Simulation summary

* Ba<sub>2</sub>CrNbO<sub>6</sub> [Fm-3m, cubic]: PBEsol (remark: not the ground state) K<sub>0</sub> 174 GPa
* CrNi<sub>5</sub> [Cmmm, orthorhombic], in the WNi<sub>5</sub> lattice: r2SCAN lowest ω<sub>opt</sub>(Γ) (< 0 if imaginary) 181.7 cm^-1
* KRbMgZn<sub>2</sub>Se<sub>4</sub> [Cm, monoclinic]: r2SCAN atomic volume 25.9 Å³/atom
* TiTa<sub>2</sub>Al<sub>2</sub> [P4/mbm, tetragonal]: PBEsol lowest ω<sub>opt</sub>(Γ) (< 0 if imaginary) 91.41 cm^-1
* ordered Zr<sub>0.5</sub>Ti<sub>0.5</sub>O<sub>2</sub> [Pc, monoclinic], in the HfZrO<sub>4</sub> lattice: LDA computed direct band gap 2.723 eV [experiment: unstrained Zr0.5Ti0.5O2 (alloy, Pbcn): band gap 3.65 eV (diffuse reflectance at room temperature)]
* KNaCdSnS<sub>4</sub> [I-4, tetragonal]: PBEsol c<sub>13</sub> 20.89 GPa, c<sub>33</sub> 20.83 GPa, c<sub>44</sub> 12.17 GPa, Voigt-Reuss-Hill Poisson ratio ν<sub>VRH</sub> 0.333, isotropic aggregate V<sub>P</sub> 3.449 km/s, speed of sound (shear waves, polycrystal) 1.727 km/s
* Zr<sub>2</sub>P<sub>2</sub>O [C2/m, monoclinic], -3% equibiaxial strain in (100): r2SCAN atomic volume 18.2 Å³/atom
* V2PdCuS4 [P-3m1]: PET-MAD-S 1.6 (machine-learned potential) (remark: without LO-TO splitting) highest optical phonon frequency at Γ 496 cm^-1
* NaTaN<sub>2</sub> [R-3m, rhombohedral], 2.5 GPa: r2SCAN computed direct band gap 2.207 eV
* ordered Sb<sub>2</sub>S<sub>0.5</sub>Se<sub>0.5</sub>Te<sub>2</sub> [Cm, monoclinic]: mTASK hole effective mass m<sub>h</sub>* harmonically averaged over directions 0.243 mₑ
* Fr<sub>2</sub>CaH<sub>4</sub> [I4/mmm, tetragonal]: r²SCAN+SOC conduction-band effective mass 0.54 mₑ
* SrRh<sub>3</sub>Sn<sub>2</sub> [P6mm, hexagonal]: PBEsol lowest ω<sub>opt</sub>(Γ) (< 0 if imaginary) 38.48 cm^-1
* PtAg<sub>2</sub>Cu<sub>4</sub> [I4/mmm, tetragonal]: rVV10 atomic volume 16.0 Å³/atom
* Pd2Ni [I4/mmm], +1% uniaxial strain along [001]: SevenNet-l3i5 (machine-learned potential) (remark: doubtful: it relaxed to a cell whose proportions differ from the given one's by over 8%) lowest ω<sub>opt</sub>(Γ) (< 0 if imaginary) 124.3 cm^-1
* NaCdPSe4 [I-4], on the lattice of NaCdPS4: vdW-DF3-opt2 computed direct band gap 1.790 eV
* NaICl2 [C2/c], +1% biaxial strain in the (001) plane: MS-B86bl atomic volume 36.0 Å³/atom
* TiSn2S6 [C2/m]: r²SCAN+D3(BJ) lattice parameter a 13.25 angstrom, lattice parameter b 3.577 angstrom, c-axis lattice parameter 8.649 angstrom, density ρ 4.014 g/cm3, average nearest-neighbor distance ⟨d<sub>NN</sub>⟩ 2.497 angstrom, lattice angle β of the conventional cell 105.4 °
* La<sub>2</sub>CuSi<sub>3</sub> [P-6m2, hexagonal]: r2SCAN E<sub>form</sub> -0.72 eV per atom
* Li<sub>3</sub>SbS<sub>4</sub> (lithium tetrathioantimonate) [P-43m, cubic]: r2SCAN (remark: without LO-TO splitting) highest optical phonon frequency at Γ 395 cm^-1
* 2H-aluminium phosphide, 1 GPa: HSE06+BSE refractive index at 589 nm including excitonic effects 3.111 [experiment: AlP (F-43m) at ambient pressure: refractive index 3.03 (near the band gap wavelength)]
* CaMg<sub>5</sub>P<sub>4</sub> [P-3m1, trigonal]: HSE06 (remark: without LO-TO splitting) highest optical phonon frequency at Γ 357 cm^-1
* La<sub>4</sub>Sc [R-3m, rhombohedral], 2 GPa: rMS-RPBEl D(E) averaged from about 0.2 eV below to about 0.2 eV above E<sub>F</sub> 1.542 states/eV per atom
* Cd<sub>3</sub>Zn<sub>3</sub>S<sub>2</sub>Te<sub>4</sub> [Cm, monoclinic], +1% equibiaxial strain in (001): PET-OMAD-S (machine-learned potential) E(ε) − E(0) 1.570 meV per atom, average of the two in-plane principal stresses (tension taken as positive) 0.872 GPa
* CdBiP [I2<sub>1</sub>2<sub>1</sub>2<sub>1</sub>, orthorhombic]: r2SCAN E<sub>form</sub> 0.01 eV per atom